crystal & symmetry & system & method & remark & result & expt. \\
\hline
orthorhombic Zn2PN3 & Cmc21 & - & DD-PBE0 & - & calculated width of the largest electronic gap close to EF 4.434 eV; calculated E_gap (HOMO-LUMO) 4.434 eV & band gap 3.8 eV (powder, 295 K, diffuse reflectance) \\
Tl3FeCl5 & Fmmm & - & HSE12s & doubtful & calculated width of the largest electronic gap close to EF 3.852 eV & - \\
tetragonal AcKCl4 & P4/mmm & Li dopant on a K site, site fraction 1/4 & DD-RSH-CAM & - & calculated width of the largest electronic gap close to EF 7.757 eV; calculated E_gap (HOMO-LUMO) 7.757 eV & - \\
delafossite CuScO2 & R-3m & Li dopant on a Cu site, site fraction 1/7 & DSH & - & calculated width of the largest electronic gap close to EF 4.683 eV; calculated E_gap (HOMO-LUMO) 4.683 eV & undoped CuScO2 (3-layer polytype, R-3m): optical gap 3.88 eV (powder, UV-vis absorption spectra) \\
orthorhombic AgCNS & Pnnm & - & RS-DDH & - & calculated width of the largest electronic gap close to EF 4.462 eV; calculated E_gap (HOMO-LUMO) 4.462 eV & AgCNS (C2/c): band gap 3.4 eV (powder, nanostructure, diffuse reflectance) \\
trigonal Ga2In4Se5S & P3m1 & neutral vacancy on the In sublattice (site 2 of 4), 36-site supercell & HSE06+D3(BJ) & - & calculated width of the largest electronic gap close to EF 0.946 eV; calculated E_gap (HOMO-LUMO) 0.000 eV; total magnetic moment per cell 1 μB; largest local magnetic moment (spin contribution) 0.201 μB & - \\
monoclinic ordered Mg0.2Cd0.8S0.4Se0.6 & Cm & In dopant on a Cd site (site 2 of 4), site fraction 1/12 & TASK & - & calculated width of the largest electronic gap close to EF 1.894 eV; calculated E_gap (HOMO-LUMO) 0.000 eV & - \\
Sr2SnO4 & Cmce & Ge substituting for Sn, 1 in 4 & HSE06 & - & calculated width of the largest electronic gap close to EF 4.601 eV; calculated E_gap (HOMO-LUMO) 4.601 eV & undoped Sr2SnO4 (Cmce): optical gap 4.6 eV (roughly, at an unstated temperature, by optical absorption) \\
trigonal ordered Hf0.8Ti0.2S0.8Se1.2 & P3m1 & - & HSE03+SOC & - & calculated width of the largest electronic gap close to EF 0.230 eV; calculated E_gap (HOMO-LUMO) 0.230 eV & - \\
Bi4Si3O12 & I-43d & - & vdW-DF3-opt2 & - & calculated width of the largest electronic gap close to EF 3.909 eV; calculated E_gap (HOMO-LUMO) 3.909 eV & optical gap 4.35 eV (single crystal, transmission cut-off wavelength) \\
monoclinic CdZn17Se18 & Cm & - & SCAN+rVV10 & - & calculated width of the largest electronic gap close to EF 1.595 eV; calculated E_gap (HOMO-LUMO) 1.595 eV & - \\
monoclinic Cd2Cs2SPo2 & C2/m & - & r2SCAN & - & calculated width of the largest electronic gap close to EF 1.467 eV; calculated E_gap (HOMO-LUMO) 1.467 eV & - \\